DFT results

Crystal  Space group  Case  Functional  Remark  Result  measured
hcp Re  -  biaxially strained by +0.75% in the (0001) plane  PBEsol  -  near-Fermi-level density of states (DOS, window half-width ≈ 0.2 eV) 0.821 states/eV per atom; elastic strain energy 4.085 meV/atom; average in-plane normal stress (+ tensile, − compressive) 5.484 GPa  -
GeMoRuSi3  P4mm, #99  -  PET-OMat-S (machine-learned potential)  without LO-TO splitting  top zone-centre optical mode 371 cm^-1  -
ordered InAs0.5Sb0.5  P3m1, #156  under 1.5 GPa pressure  optB88-vdW  -  atomic volume 32.3 A^3/atom  -
ordered Ta0.5Nb0.5P  P-6, #174  -  PET-OMat-S (machine-learned potential)  -  lowest zone-center optical phonon frequency (negative if imaginary) -44.52 cm^-1  -
Co8MnNi  P3m1, #156  -  PBEsol  doubtful  near-Fermi-level density of states (DOS, window half-width ≈ 0.2 eV) 1.114 states/eV per atom; spin polarization around the Fermi energy -28.50 %; maximum atom-resolved spin moment 1.596 μ_B  -
Sb2SeTe2  R3m  -1.6% biaxial strain in the (0001) plane  PBE+D3(BJ)  -  calculated min. direct gap 0.266 eV  unstrained Sb2SeTe2 (R-3m): band gap 0.34 eV (296 K, optical transmission)
AgIn  P4mm  started as Cmm2  MACE-MPA-0 (machine-learned potential)  doubtful: it relaxed to a cell whose proportions differ from the given one's by over 8%  enthalpy of formation 0.01 eV/atom  -
L10 FePt  -  (001) plane strained biaxially by +1.6%, remaining dimensions unchanged  SevenNet-0 (machine-learned potential)  -  elastic strain energy 8.676 meV/atom; average in-plane normal stress (+ tensile, − compressive) 6.283 GPa  -
WMo3  P2/m  +1.5% uniaxial strain along [100]  PBE  -  near-Fermi-level density of states (DOS, window half-width ≈ 0.2 eV) 0.577 states/eV per atom; average electron speed at the Fermi level 7.057 10⁵ m/s; elastic strain energy 2.821 meV/atom; tension-positive uniaxial stress 4.015 GPa  -
AuInAl  F-43m  -  SevenNet-0 (machine-learned potential)  -  lowest zone-center optical phonon frequency (negative if imaginary) 118.2 cm^-1  -
CoMoNbRu  Pmmm, #47  biaxially strained by -1.2% in the (001) plane  PBEsol  doubtful  elastic strain energy 2.952 meV/atom  -
CoMnNi6  Pmm2, #25  -  MACE-MPA-0 (machine-learned potential)  -  lowest zone-center optical phonon frequency (negative if imaginary) 126.8 cm^-1  -
HfMoTe4  Pm, #6  -  LDA  doubtful: it includes the strain energy of another functional's geometry  enthalpy of formation -0.43 eV/atom  -
Ca3WO6  R-3  +2% biaxial strain in the (0001) plane  PBEsol  -  elastic strain energy 5.696 meV/atom; average in-plane normal stress (+ tensile, − compressive) 3.555 GPa  -
GaHgInTe4  Aem2, #39  -  PET-OMat-S (machine-learned potential)  -  atomic volume 35.4 A^3/atom  -
Al2As2BiGa  P3m1, #156  in the GaAl2As2Sb lattice  PBEsol  -  c33 128.6 GPa; c44 26.77 GPa; Poisson's ratio νH in the Hill approximation 0.300; polycrystalline longitudinal sound velocity 4.463 km s⁻¹; transverse sound velocity vt of the polycrystalline aggregate 2.384 km s⁻¹; Debye temperature from elastic wave velocities 271.7 K  -
MgCu2  Fd-3m  at 5 GPa  r2SCAN  -  near-Fermi-level density of states (DOS, window half-width ≈ 0.2 eV) 0.397 states/eV per atom  -
F6GeNaRb  P3m1, #156  -  SevenNet-l3i5 (machine-learned potential)  without LO-TO splitting  top zone-centre optical mode 574 cm^-1  -
Mn6Ni5Pt  P2/m, #10  biaxially strained by -3.6% in the (010) plane  PBE  -  maximum first-shell bond length around platinum 3.096 Å; out-of-plane strain normal to (010) 6.816 %  -
IK  Fm-3m, #225  -  r2SCAN  -  atomic volume 44.6 A^3/atom  volume 43.78 Å³/atom (diffraction)
ordered Mg0.25Zn0.75O  P3m1, #156  -  PET-OMat-S (machine-learned potential)  -  atomic volume 12.4 A^3/atom  -
Al2Ga3N6Sc  P3m1, #156  -  PET-MAD-S 1.6 (machine-learned potential)  -  lowest zone-center optical phonon frequency (negative if imaginary) 68.17 cm^-1  -
ordered Sr0.75Ca0.25CrO3  Pm, #6  -  r2SCAN  -  maximum atom-resolved spin moment 1.940 μ_B  -
MoNbS8Ti2  P-6m2, #187  in the NbW2MoS8 lattice  MS2  -  near-Fermi-level density of states (DOS, window half-width ≈ 0.4 eV) 0.328 states/eV per atom  -